At the HSE06 level, orthorhombic Sr2CdAs2 in Cmc21, No. 36 shows a calculated least direct gap of 1.20 eV.

According to HSE06, half-Heusler LuPdSb in F-43m, No. 216 has a calculated least direct gap of 1.17 eV.

At the r²SCAN level, tetragonal BaVN2 in P4/nmm, No. 129 shows a calculated least direct gap of 0.38 eV.

According to HSE06, Cs2GeF6 in Fm-3m has a calculated least direct gap of 8.74 eV.

According to HSE06, tetragonal NaLaBe4N4 in I422, No. 97 has a calculated least direct gap of 2.99 eV.

At the r²SCAN level, rhombohedral Rh2S3 in R-3c, No. 167 shows a calculated least direct gap of 0.84 eV. Experiment gives Rh2S3 (Pbcn) a band gap of 0.8 eV (300 K, thermal activation).

According to HSE06, rhombohedral Ba2CdB6O12 in R-3, No. 148 has a calculated least direct gap of 6.87 eV.

According to HSE06, PbZrSi2O8 in Pmma has a calculated least direct gap of 2.97 eV.

At the HSE06 level, rhombohedral RbScO2 in R-3m, No. 166 shows a calculated least direct gap of 5.32 eV.

According to HSE06, monoclinic ordered Hf0.5Zr0.5O4Te in P21, No. 4 has a calculated least direct gap of 5.05 eV.

At the HSE06 level, tetragonal ThAl4C4 in I4/m, No. 87 shows a calculated least direct gap of 0.84 eV.

At the HSE06 level, tetragonal SrSnN2 in I-42d, No. 122 shows a calculated least direct gap of 2.18 eV.

At the HSE06+D3 level, trigonal CdInIO6 in P321, No. 150 shows a calculated least direct gap of 2.98 eV, a density of 6.58 g/cm³ and an energy above competing phases of -65 meV/atom.

According to HSE06, La2Pr2O4Se3 in Amm2 (remark: 4f levels left out) has a calculated least direct gap of 2.38 eV.

According to r²SCAN, monoclinic Zn2P2O7 in C2/c, No. 15 has a calculated least direct gap of 4.56 eV.

At the HSE06 level, rhombohedral RbPaO3 in R-3, No. 148 shows a calculated least direct gap of 5.53 eV.

At the HSE06 level, rhombohedral Tl2BeSiO4 in R3, No. 146 shows a calculated least direct gap of 4.13 eV.

At the HSE06 level, orthorhombic BaCdO2 in Pnma, No. 62 shows a calculated least direct gap of 2.39 eV.

According to HSE06, trigonal PbCuI3 in P3m1, No. 156 has a calculated least direct gap of 2.11 eV.

According to vdW-DF3-opt2, rucklidgeite (PbBi2Te4) has a calculated least direct gap of 0.39 eV.

According to HSE06, CaCuAs in P63/mmc has a calculated least direct gap of 1.28 eV.

According to r2SCANh, Ba2In2O5 in Ima2 has a calculated least direct gap of 2.13 eV and a density of 6.38 g/cm³. Experiment gives it an optical gap of 2.94 eV (at an unstated temperature, by diffuse reflectance spectroscopy, on a polycrystal).

At the HSE06 level, orthorhombic PbSnO3 in Imma, No. 74 shows a calculated least direct gap of 3.80 eV. In experiments on PbSnO3 (Fd-3m), the band gap is 2.8 eV (powder, UV-vis diffuse reflectance).

At the HSE06 level, triclinic As4XeKrO6 in P1, No. 1 shows a calculated least direct gap of 5.67 eV.